Computed values

When MgY2HfO6 (R3) is calculated with DFT (r2SCAN) (remark: doubtful: two programs disagree under PBEsol), the reciprocal of the direction-averaged inverse hole effective mass is 1.585 m0. When BaCa2Br6 (P-31m) is calculated with DFT (r2SCAN), the cell parameter a is 7.444 Å, the cell length c is 6.934 Å, the calculated density is 3.478 g cm⁻³, the mean NN distance is 2.934 Å and the average distance d_avg from Br to the 3 nearest atoms is 3.011 Å. In the lab, unstrained Nb2O5 (C2/m) shows a volume of 14.64 Å³/atom (diffraction). When Nb2O5 (C2/m) (+3% uniaxial strain along [001]) is calculated with MS-B86bl (remark: doubtful: it relaxed to a cell whose proportions differ from the given one's by over 8%), the atomic volume is 18.6 Å^3/atom. When IrTeCl (P3m1) is calculated with HSE06+D3(BJ), the ΔH_f is -0.44 eV/atom. When SrBiBS4 (C2/m) (+2.4% biaxial strain parallel to (100)) is calculated with MACE-MPA-0 (machine-learned potential), the strain energy is 4.964 meV atom⁻¹ and the average in-plane stress (σ_xx + σ_yy)/2 (tensile > 0) is 1.307 GPa. We ran PBEsol+SOC on FeRh3Al2 (P4/mmm) (+3% strain along [100], no Poisson relaxation) and found that its magnetic moment is 0.69 μB per atom. We ran DFT (PBEsol) on YAgTe2 (P2/m) and found that its B_0 is 40 GPa. When VW (Amm2) (fixed TiW cell) is calculated with DFT (r2SCAN), the room-temperature resistivity is 21.3 μΩ-cm. When β-yttrium disilicate is calculated with M05-2X, the calculated band-gap energy is 9.55 eV. When CaZnO2 (I4_1/amd) is calculated with DFT (PBEsol), the electron effective mass is 0.33 m0. We ran DFT (PBEsol) on FeIn (Cmmm) and found that its magnetic moment is 0.96 μB per atom. When ZrNbSn (I4/mmm) (+1% biaxial strain parallel to (110)) is calculated with MACE-MPA-0 (machine-learned potential), the atomic volume is 21.7 Å^3/atom. When SrCuGe (I4_1md) is calculated with DFT (r2SCAN), the cell parameter a is 4.340 Å, the cell length c is 14.59 Å, the calculated density is 5.408 g cm⁻³ and the mean NN distance is 2.715 Å. When Al5NAsP2Sb (Cm) is calculated with DFT (PBEsol), the highest Gamma-point phonon wavenumber of the calculated cell is 647.6 cm⁻¹ and the enthalpy of mixing ΔH_mix from the Cm end members Al5NAs3Sb and Al5NP3Sb is 5.375 meV atom⁻¹. We ran PET-OMat-S (machine-learned potential) on Ta3Cu2 (I4/mmm) and found that its VRH shear modulus G is 56.51 GPa, its E_Hill is 152.9 GPa, its elastic stiffness coefficient c11 is 213.2 GPa, its elastic stiffness coefficient c12 is 171.4 GPa, its elastic stiffness coefficient c13 is 135.3 GPa and its elastic stiffness coefficient c33 is 252.1 GPa. When Ca2CuB (R3m) is calculated with DFT (PBEsol), the room-temperature resistivity is 28.9 μΩ-cm. When MgZr2Rh (P4mm) (+1.5% strain along [110], no Poisson relaxation) is calculated with DFT (r2SCAN), the min. optical phonon freq. at Γ (imag. as negative) is 121.4 cm⁻¹. We ran r2SCAN+D3(BJ)-ATM on Nb3Ag2 (Fmmm) and found that its D(E) averaged from about 0.4 eV below to about 0.4 eV above E_F is 0.606 states/eV per atom. When HgPbSe2 (Pmc2_1) is calculated with PET-OMat-S (machine-learned potential), the ΔH_f is -0.30 eV/atom. When Hf5Cd (P4/mmm) is calculated with optB88-vdW, the D(E) averaged from about 0.4 eV below to about 0.4 eV above E_F is 1.148 states/eV per atom. When In7Sn2 (P-31m) is calculated with DFT-LDA, the ΔH_f is 0.02 eV/atom. We ran DFT (r2SCAN) on YTiNb2Ge2 (P4mm) (fixed YScNb2Ge2 cell) and found that its mean NN distance is 2.811 Å and its mean bond length between the Ti site and its 13 nearest neighbours is 3.228 Å. When Ba2AlNbO6 (barium aluminum niobate) (Fm-3m) is calculated with DFT (r2SCAN), the atomic volume is 12.7 Å^3/atom. When InGa5Sb6 (R3) (+2% biaxial strain in the (0001) plane) is calculated with DFT (PBEsol), the min. optical phonon freq. at Γ (imag. as negative) is 35.20 cm⁻¹.